Ti₄Ta₄CrMo [P1̄, No. 2] / SOGGA11 / calculated band gap: 0.0 eV
ordered Si₀.₅Sn₀.₅ [P6̄m2, No. 187] / LDA / volume: 27 Å³/atom
Ca₂Pt₂Ga [Immm, No. 71] / PBEsol / lowest optical phonon at the zone centre (negative if imaginary): 89.86 cm⁻¹ / electron-phonon coupling constant λ: 0.337 / electrons' mean free path at 300 K: 9.194 nm
ZnS [R3m, No. 160], +4.5% biaxial strain in (0001), no Poisson relaxation / PBEsol (remark: without LO-TO splitting) / highest zone-center phonon: 311 cm-1 [lab value: unstrained ZnS (F-43m): highest zone-centre phonon = 278 cm⁻¹ (at 16 K, by Raman scattering)]
TiGeAs [P4/nmm, No. 129] / r2SCAN / calculated band gap: 0.0 eV
RbPBr₆ [C2/m, No. 12] / r2SCAN / volume: 35 Å³/atom
CaCo₂SiSn [I4mm, No. 107] / MACE-MPA-0 (machine-learned potential) / lowest optical phonon at the zone centre (negative if imaginary): 127.2 cm⁻¹
Ga₂AlBN₄ [P4̄2m, No. 111], +0.75% biaxial strain parallel to (001) / PBEsol (remark: without LO-TO splitting) / highest zone-center phonon: 745 cm-1
MgTe [F-43m] / evGW@r²SCAN / calculated smallest direct gap: 4.422 eV [lab value: band gap = 3.5 eV (quoted in the Experimental column of Table 1)]
InAlO3 [P21/m] / HSE06 / calculated smallest direct gap: 4.202 eV
Pb₃Ge₂Sn [Imm2, No. 44] / revTPSS / calculated band gap: 0.0 eV
AlB₂N₃ [P3m1, No. 156] / r2SCAN / lowest optical phonon at the zone centre (negative if imaginary): 247.2 cm⁻¹ / mean lattice thermal conductivity at 300 K: 105.1 W/(m K) / lattice thermal conductivity across the c axis at 300 K: 115.6 W/(m K) / lattice thermal conductivity along the c axis at 300 K: 83.96 W/(m K) / mean lattice thermal conductivity at 300 K with a single isotope of each element: 111.9 W/(m K)
RbHS [I4/m, No. 87] / r²SCAN-L / volume: 22 Å³/atom
Ag2GeSe2Te [Imm2] / PET-OMAD-S (machine-learned potential) (remark: without LO-TO splitting) / highest zone-center phonon: 271 cm-1
Ag₂HgSiS₂Te₂ [Fmm2, No. 42] / r²SCAN+SOC / volume: 27 Å³/atom
W₂SO₅ [P4mm, No. 99] / PBE0 / volume: 19 Å³/atom
Mg2OS [I-42d] / rMS-RPBEl (remark: doubtful: it includes the strain energy of another functional's geometry) / formation energy: -1.9 eV/atom
SrNb₂O₆ [C2/m, No. 12] / SevenNet-0 (machine-learned potential) / formation energy: -2.8 eV/atom
IrPdCuGa [F4̄3m, No. 216] / r2SCAN / volume: 13 Å³/atom
ordered AlP₀.₈Sb₀.₂ [R3m, No. 160] / r2SCAN / formation energy: -0.6 eV/atom
ZnIn₃AsTe₄ [P1, No. 1] / PBEsol / lowest optical phonon at the zone centre (negative if imaginary): 53.25 cm⁻¹
MgZn₂Se₃ [P4̄m2, No. 115] / PET-OMAD-S (machine-learned potential) / shear modulus (Hill average): 21.31 GPa / Young's modulus (Hill average): 56.72 GPa / elastic constant C11: 92.54 GPa / elastic constant C12: 27.77 GPa / elastic constant C13: 46.27 GPa / elastic constant C33: 76.64 GPa
ordered Ba₀.₅Sr₀.₅CuP [P3̄m1, No. 164] / r²SCAN+D4+SOC / volume: 22 Å³/atom
In₄HgSeTe₂ [P2/m, No. 10] / PBEsol / calculated band gap: 0.0 eV